Calculated properties

Within MACE-MPA-0 (machine-learned potential), MgAsP in Pna21, #33 is found to have a B0 of 56 GPa.
A neutral vacancy on the antimony sublattice (V_Sb) (next to 4 Ga) in ordered In0.2Ga0.8As0.4Sb0.6 in Cm, #8 (30-atom cell) was studied in PBEsol, where its average outward displacement of the defect's nearest neighbors equals -0.504 Å and its greatest distance moved by any host atom equals 0.732 Å.
Within PBEsol, bromine substituting for oxygen (Br_O) (3-fold site) in M-type YTaO4 (1 in 16) (remark: doubtful: differences from other cells or methods may come from unequal k-meshes, smearings or other settings) is found to have a maximum local spin moment of 0.215 μ_B.
a Zr2Ni3Sn2(11-20) slab in R3m, #160 (10.9 Å film) was studied in HSE06, where its calculated band gap Eg equals 0.00 eV.
an ordered MgS0.2Te0.8(100) slab in I-4m2, #119 (9.0 Å film) was studied in SCAN (remark: doubtful: the cells may differ in a second way, such as a distortion that only some of them made, so their differences needn't come from the stated change), where its calculated band gap Eg equals 2.92 eV.
Within LDA, a Cu7Al3(110) slab in C2/m, #12 (10.7 Å film) is found to have a density of electronic states g(E) within roughly 0.2 eV on either side of the Fermi level of 0.326 states/eV per atom.
The (001) surface of Ta2Nb9 in C2/m (12.4 Å film) was studied in HSE06, where its work function φ equals 3.84 eV.
A (100)-oriented film of YTe2 (about 11 Å thick, with Se for the outermost Te) was studied in HSEsol (remark: doubtful), where its density of electronic states g(E) within roughly 0.2 eV on either side of the Fermi level equals 0.288 states/eV per atom.
ordered W0.4Mo0.6S0.8Se1.2 in Cm, #8 was studied in vdW-DF2 (remark: doubtful: it includes the strain energy of another functional's geometry), where its formation energy from the elements equals -0.58 eV per atom.
Within HSE06, the (100) surface of Y2Rh2Au in P4/mbm (10.7 Å film) (remark: doubtful: it includes the strain energy of another functional's geometry) is found to have an E_surf of 1.47 J/m2.
Within PBEsol, ordered NbRhAs0.25P0.75 in Pm, #6 is found to have a B0 of 248 GPa.
Cs2KRhF6 in Fm-3m, #225 was studied in r2SCAN, where its cell length a equals 9.062 Å. Experiment gives Cs2KRhF6 (Fm-3m) a = 9.049 Å (elpasolite, powder).
a Sr2CuSi(11-20) slab in R3m, #160 (4.2 Å film) was studied in PBEsol, where its E_surf equals 0.73 J/m2.
Within PET-MAD-S 1.6 (machine-learned potential), Ti2Si in I4/mcm, #140 is found to have a formation energy from the elements of -0.71 eV per atom.
Within PBEsol+SOC, a Co2Ni8Zn(100) slab in C2/m, #12 (6.1 Å film) is found to have an E_surf of 3.00 J/m2.
ordered Sn0.5Ge0.5S0.25Te0.75 in Cm, #8 was studied in HSE06 (remark: doubtful: the result may have an error that comes from the set-up or the analysis), where its optical transition energy (median) equals 1.719 eV.
a tetragonal SrWO4(101) slab (14.8 Å film) was studied in PBEsol, where its electron affinity χ equals 1.33 eV.
Neutral hydrogen in an interstitial position (H_i) in ordered Mg0.1Cd0.1Zn0.8Te in P1, #1 (40-atom cell) was studied in PBEsol, where its calculated energy gap between occupied and unoccupied states equals 0.000 eV.
Within HSE06, Ba2Ag in P-3m1 is found to have a calculated band gap Eg of 0.00 eV.
Neutral bismuth on the germanium site (Bi_Ge) (site 1 of 2) in Ge2BiSbSe5 in Cm, #8 (36-atom cell) was studied in HSE06, where its calculated largest energy gap near the Fermi level equals 0.398 eV and its calculated energy gap between occupied and unoccupied states equals 0.000 eV.
Within PBEsol, Si substituting for Al in PtPdAl in Pnma (1 in 8) is found to have a substitution energy of 0.52 eV.
β-ZrSi was studied in TM (remark: doubtful: it includes the strain energy of another functional's geometry), where its formation energy from the elements equals -1.10 eV per atom. Measurements on ZrSi (orthorhombic) find a formation enthalpy of -35.4 kcal/mol.
Within MEAM (force field), a Mn3Fe(100) slab in I4/mmm, #139 (5.2 Å film) is found to have an E_surf of 1.78 J/m2.
S substituting for Se (site 1 of 2) in YCu2BiO2Se2 in P4mm (1 in 8) was studied in optB88-vdW, where its calculated largest energy gap near the Fermi level equals 0.529 eV and its calculated energy gap between occupied and unoccupied states equals 0.529 eV.
ordered Ta0.5Nb1.5CN in P-6m2, #187 was studied in optB88-vdW, where its density of electronic states g(E) within roughly 0.2 eV on either side of the Fermi level equals 0.410 states/eV per atom.
Within HSE06, a neutral vacancy on the indium sublattice (V_In) (site 2 of 3) in ordered In0.6Al0.4P in Cm, #8 (30-atom cell) (remark: doubtful: the moment doesn't fit the electron count, so bands are partly filled on this k-mesh) is found to have a calculated largest energy gap near the Fermi level of 1.259 eV, a calculated energy gap between occupied and unoccupied states of 0.000 eV, a total spin moment ms of the cell of 2 μ_B and a maximum local spin moment of 0.461 μ_B. In experiments on In0.6Al0.4P (alloy, P63mc), the band gap is 2.23 eV (nanostructure, 300 K, photoluminescence).
Within PET-MAD-S 1.6 (machine-learned potential), a neutral vacancy on the zirconium sublattice (V_Zr) (next to 1 La and 11 Zr) in LaZr8 in I4/mmm, #139 (27-atom cell, Zr-rich) is found to have a formation energy E_f of 1.33 eV.
Mo4IrPt2Ni in Amm2, #38 was studied in r2SCAN, where its V/N equals 14.7 Å³/atom.
A (010) film of Sc5HfZn6 (about 14 Å thick ({110} on the underlying cubic axes), with Zr for the outermost Sc) was studied in HSEsol, where its work function φ equals 4.22 eV.
Within PBEsol, the (11-20) surface of Ru2Ni3Cu2 in R3m (3.9 Å film) is found to have an E_surf of 2.55 J/m2.
Within r²SCAN+SOC, a BaRh2Zn2(100) slab in I4/mmm, #139 (6.7 Å film) (remark: doubtful: it includes the strain energy of another functional's geometry) is found to have an E_surf of 1.11 J/m2.
Within PBEsol+SOC, a U2Ir2Sn(100) slab in P4/mbm, #127 (3.8 Å film) is found to have a work function φ of 3.58 eV.